DFT results

Calculations on Co9ThZr2 (R-3m, no. 166) with r2SCAN yield a mean atomic volume of 14.0 Å3/atom.
Calculations on RbS2Sc (R-3m, no. 166) with the relaxation of a second structure type (r2SCAN) yield a DFT energy gap change ΔEg (initial phase → chalcopyrite) of 1.27 eV and a volume change on transformation to the chalcopyrite structure of 29.0 %.
Calculations on SiICl2 (P21/c) with rev-vdW-DF2 yield a mass per unit volume of 2.73 g/cm^3 and an energy relative to the most stable decomposition products of 35 meV per atom.
With r2SCAN, we obtain for O9V4 (Pnma, no. 62) a mean atomic volume of 11.6 Å3/atom. In the lab, O9V4 (Pnma) shows a volume of 11.76 Å³/atom (diffraction).
With r2SCAN, we obtain for InTi2Zn2 (I4/mmm, no. 139) a mean atomic volume of 16.6 Å3/atom.
Calculations on Ti6CN2 (P42/mnm) with derived from r2SCAN and from the RPA on formation and cohesion (on r2SCAN's orbitals) yield an absolute difference between the RPA and DFT formation energies of 0.119 eV atom⁻¹.
Calculations on Ag2O4SiZn (Pc, no. 7) with r2SCAN+rVV10 yield a mass per unit volume of 6.06 g/cm^3, an energy relative to the most stable decomposition products of 10 meV per atom and an atomization energy per atom of 4.66 eV atom⁻¹.
Calculations on hafnium monosilicide (Cmcm, no. 63) (treated as non-magnetic) with r2SCAN yield a bulk modulus B of 161 GPa.
With r2SCAN+D4, we obtain for GeTe4Zr (Cmc21, no. 36) a theoretical E_gap of 0.50 eV. Measurements on GeTe4Zr (Cmc21) find a band gap of 0.5 eV (photoresponse onset).
With r2SCAN, we obtain for CuPdS2 (Pmna, no. 53) an enthalpy of formation of -0.34 eV atom⁻¹.
Calculations on Ba2NBr (R-3m) with r2SCAN yield a mass per unit volume of 5.21 g/cm^3, an energy relative to the most stable decomposition products of -40 meV per atom and an atomization energy per atom of 4.00 eV atom⁻¹.
Calculations on LiMn2(PO4)2·2H2O (P1, no. 1) with the RPA on the spins' coupling (on r2SCAN+U's orbitals) yield an E_AFM − EFM (RPA) of -7 meV per magnetic atom.
With r2SCAN, we obtain for K2BaF4 (I41/amd) a mass per unit volume of 3.59 g/cm^3, an energy relative to the most stable decomposition products of 51 meV per atom and an atomization energy per atom of 4.45 eV atom⁻¹.
Calculations on wurtzite GaN (P63mc) with HSE06 yield a theoretical Eg^dir of 3.20 eV. In the lab, it shows a band gap of 3.5 eV (wurtzite, 300 K).
With r2SCAN, we obtain for pseudobrookite-type O5Sc2Ti a r2SCAN electronic dielectric constant of 4.44.
Calculations on the (100) surface of CaPtGe (P213) with r2SCAN yield a surface energy of 1.00 J/m².
Calculations on HfO5Y2 (Cmcm, no. 63) with first-order quasi-harmonic phonons in HSE06 (with r2SCAN's k-mesh correction) yield a HSE06 volume at room temperature including vibrational effects of 15.55 Å3/atom and a degree of cancellation of the positive part of the thermal expansion by negative-γ phonon modes at room temperature with the HSE06 hybrid functional of 9 %.
With r2SCAN, we obtain for CN2OSr2 (Ibam, no. 72) a mass per unit volume of 3.91 g/cm^3, an energy relative to the most stable decomposition products of 60 meV per atom and an atomization energy per atom of 5.52 eV atom⁻¹.
Calculations on inverse spinel MgGa2O4 (Imma) with r2SCAN+U yield a shear modulus of 101 GPa and an elastic modulus of 259 GPa.
Calculations on GeNTi3 (Cmcm, no. 63) with r2SCAN yield a bulk modulus B of 180 GPa.
With r2SCAN, we obtain for AlFe3Mn (P21/c, no. 14) a net magnetic moment μ of 2.17 μB/atom.
Calculations on Cu2Ga2SSe3 (C2, no. 5) with the RPA on the bulk modulus (on r2SCAN's orbitals) yield a bulk modulus in the random-phase approximation of 70.1 GPa.
With r2SCAN+rVV10, we obtain for RbEr2Cu3Se5 (Cmcm) a mass per unit volume of 6.82 g/cm^3 and an energy relative to the most stable decomposition products of 0 meV per atom.
Calculations on LiSnSe2 (Cm) with HSE06 yield a theoretical Eg^dir of 2.19 eV.
Calculations on O17V9 (P-1, no. 2) with r2SCAN+U (remark: the magnetic order is undecided) yield a net magnetic moment μ of 0.42 μB/atom.
With r2SCAN, we obtain for the CoRh2Sn(112) surface (I4/mmm, no. 139) a surface energy of 1.53 J/m².
With r2SCAN, we obtain for AlB2Li3O6 (P-1, no. 2) an enthalpy of formation of -2.68 eV atom⁻¹.
Calculations on ZnBe2Te3 (Imm2) (light: lamp, lifetime: 1, gap: HSE06, bands: semilocal) with HSE06, with r2SCAN's spin-orbit correction yield a theoretical absorber band gap in the cell of 2.42 eV.
With r2SCAN, we obtain for C4NiSc3 (Immm, no. 71) an enthalpy of formation of -0.54 eV atom⁻¹.
Calculations on the I6PdSe2(11-3) surface (P-1, no. 2) with r2SCAN+rVV10 yield a surface energy of 0.22 J/m².
With r2SCAN, we obtain for HgPdTi6 (Pm-3, no. 200) an enthalpy of formation of -0.24 eV atom⁻¹.
Calculations on Cs2H6Pt (Fm-3m, no. 225) with r2SCAN yield a net magnetic moment μ of 0.00 μB/atom.